Calculated properties

| Crystal | Space group | Case | Functional | Mean atomic volume [Å3/atom] | lab value |
|---|---|---|---|---|---|
| tetragonal H4ScNF4 | I4/mcm | pressurized to 6 GPa | CHGNet 0.3.0+D3(BJ) (machine-learned potential) | 9.0 | H4ScNF4 (Pnma) at ambient pressure: volume 10.73 Å³/atom (93 K, diffraction) |
| rhombohedral V2O3 (vanadium trioxide) | R-3m | - | PET-OMAD-S (machine-learned potential) | 18.0 | V2O3 (R-3c): volume 9.86 Å³/atom (diffraction) |
| trigonal LN | - | - | SevenNet-0+D3(BJ) (machine-learned potential) | 10.8 | volume 10.62 Å³/atom (300 K, diffraction) |
| clausthalite (lead(II) selenide) | - | - | GFN1-xTB (tight binding) | 26.0 | volume 28.71 Å³/atom (diffraction) |
| trigonal InGaAl4As6 | P3m1 | - | GFN1-xTB (tight binding) | 22.7 | - |
| tetragonal Ba3SnTi2O9 | P4/mmm | pressurized to 15 GPa | PBEsol | 12.1 | - |
| orthorhombic HfMoCo2Si2 | Pmc21 | - | PBE | 13.5 | - |
| tetragonal ordered TlSn0.5Ge0.5Cl3 | P4/mmm | - | PET-MAD-S 1.6 (machine-learned potential) | 30.6 | - |
| trigonal HfTiNbN3 | P-3m1 | uniaxial strain ε = -1.5% along [0001] | r2SCAN | 10.6 | - |
| trigonal IrPtCo2Cu2 | P3m1 | uniaxial strain ε = +1.5% along [0001] | PBEsol | 12.6 | - |
| rhombohedral CoCu | R-3m | - | EAM (force field) | 11.4 | - |
| orthorhombic SrSnO3 (strontium tin oxide) | Imma | ε_biax = +0.75% in the (001) plane | MACE-MPA-0+D3(BJ) (machine-learned potential) | 13.6 | unstrained SrSnO3 (Pnma): volume 13.07 Å³/atom (diffraction) |